Simulation summary

MACE-MPA-0 (machine-learned potential) predicts that SnPbSeTe [R3m] has a formation enthalpy of -0.43 eV per atom.

PET-MAD-S 1.6+D3(BJ) (machine-learned potential) predicts that LiNbO3-type TaLiO₃ has a volume of 10.3 A^3/atom. Experiment gives it a volume of 10.57 Å³/atom (293 K, diffraction).

LAK predicts that a 2D sheet of Bi₂Se₂Te (2L, θ = 180°, Se atop Te) has an ionisation energy of 5.71 eV.

rev-vdW-DF2 predicts that a 2D sheet of SnSTe has a D(E) averaged from about 0.2 eV below to about 0.2 eV above EF of 0.441 states/eV per atom.

DFT-PBEsol gives ZrVRe [Imma] a D(E) averaged from about 0.4 eV below to about 0.4 eV above EF of 0.674 states/eV per atom.

PBE+D3(BJ) gives a 2D sheet of Zn₂PI (bilayer, 180° twist, I on top of I) a unit cell dimension a of 4.032 Å, an avg. NN distance rNN of 2.405 Å, a thickness excluding van der Waals radii of 10.86 Å and a centre-to-centre interlayer spacing of 7.038 Å.

HSE06@PBE gives a 2D sheet of BiSnSbTe₄ (bilayer, 0° twist, Te atop Sb) (remark: doubtful) a conduction band minimum below the vacuum level of 4.11 eV.

SCAN gives TaNbW2C2N2 [Pmm2] (1 + 1 superlattice) a D(E) averaged from about 0.4 eV below to about 0.4 eV above EF of 0.121 states/eV per atom.

RPBE gives a 2D sheet of PtSSe (bilayer, 0° twist, S atop Se) a calculated minimum direct energy gap of 1.031 eV.

LDA+SOC gives a 2D sheet of ZrS₂ (bilayer, parallel stacking, S above subsurface S) a conduction band minimum below the vacuum level of 5.64 eV.

DFT (r2SCAN) predicts that Zn₂HgCdS₂Se₂ [P3m1] (m/n superlattice, m = 3, n = 3) has a hole effective mass (harmonic mean over directions) of 0.373 m_e.

DFT-PBEsol gives a 2D sheet of CdSiSeTe₂ (bilayer, 0° twist, Te atop Si) a calculated band gap of 0.00 eV.

PBEsol+D3 predicts that a sheet of Ga2SeS (two layers, turned 180°, S over a hollow) (remark: doubtful) has an ionisation energy of 5.32 eV.

DFT-PBEsol predicts that Co2Ni2Si3Ge [P1] (2 + 2 superlattice) has a D(E) averaged from about 0.4 eV below to about 0.4 eV above EF of 0.339 states/eV per atom.

mBJ predicts that CeHfO4 [P4/mmm] (1 + 1 superlattice) has a calculated band gap of 2.11 eV.

DFT-PBE gives PdCu₃N [Pm3̄m] a formation enthalpy of 0.11 eV per atom.

PET-OMAD-S+D3(BJ) (machine-learned potential) gives HfZrO4 [Pca21] (2 + 2 superlattice) a volume of 10.9 A^3/atom.

DFT-PBE gives InAlGa₂Sb₄ [Pmm2] (m/n superlattice, m = 1, n = 1) an average distance d_avg from In to the 4 nearest atoms of 2.841 Å.

PET-MAD-S 1.6 (machine-learned potential) predicts that SrBaCl₄ [Pmmn] (m/n superlattice, m = 2, n = 2) has a bulk elastic modulus of 35 GPa.

DFT (r2SCAN) gives CdLaLiAs₂ [Pmmm] a unit cell dimension a of 4.110 Å, a b-axis length of 4.168 Å, a c lattice constant of 6.396 Å, a theoretical density of 6.184 g/cm3, an avg. NN distance rNN of 2.829 Å and an average distance d_avg from As to the 5 nearest atoms of 2.761 Å.

r2SCAN+D3(BJ) gives a 2D sheet of Bi₂Te₃ (bilayer, 180° twist, Te on top of Te) a conduction band minimum below the vacuum level of 4.22 eV.

MS2 predicts that a 2D sheet of MoTe₂ (two monolayers stacked with a 180° twist, tellurium over hollow sites) has a conduction band minimum below the vacuum level of 3.91 eV.

HSEsol gives a 2D sheet of SnO₂ (bilayer, 0° twist, O atop O) a conduction band minimum below the vacuum level of 5.73 eV.

DFT-PBEsol predicts that a 2D sheet of SnSiCS (2L, θ = 180°, Sn atop S) (remark: doubtful: the gap is so narrow that the bands may be crossed or inverted) has a calculated minimum direct energy gap of 0.421 eV.